{"compound": "MoWAl", "space_group": "I4mm", "method": "RPA@r2SCAN", "ΔE_f [eV per atom]": -0.05}
{"compound": "Sr2AgMg", "space_group": "Amm2", "method": "vdW-DF", "ΔE_f [eV per atom]": -0.28}
{"compound": "HfTi3Ir4", "space_group": "Imm2", "method": "r²SCAN", "ΔE_f [eV per atom]": -0.94}
{"compound": "Au2AgCoIn2", "space_group": "P-4m2", "method": "HSE", "remark": "not the ground state", "ΔE_f [eV per atom]": -0.05}
{"compound": "KRhO2", "space_group": "R-3m", "method": "RPA@r2SCAN", "ΔE_f [eV per atom]": -1.27}
{"compound": "Ga2AlBSb4", "space_group": "I-42m", "method": "r2SCAN+SOC", "remark": "doubtful: it includes the strain energy of another functional's geometry", "ΔE_f [eV per atom]": -0.04}
{"compound": "ScInW2O8", "space_group": "P-3m1", "method": "GGA-PBEsol", "ΔE_f [eV per atom]": -2.31}
{"compound": "Cr2Tl", "space_group": "I4/mmm", "method": "r²SCAN", "ΔE_f [eV per atom]": 0.79}
{"compound": "ScFe4Au", "space_group": "F-43m", "method": "MACE-MPA-0 (machine-learned potential)", "ΔE_f [eV per atom]": -0.15}
{"compound": "AgSiP", "space_group": "R3m", "method": "r²SCAN", "ΔE_f [eV per atom]": -0.07}
{"compound": "K4Au4SeS3", "space_group": "Pm", "method": "GGA-PBEsol", "ΔE_f [eV per atom]": -0.72}
{"compound": "NbNi", "space_group": "P4/nmm", "expt.": "Nb6.5Ni6.5 (alloy, R-3m): formation enthalpy -293.8 kJ/mol (calorimetry)", "method": "GGA-PBEsol", "ΔE_f [eV per atom]": -0.16}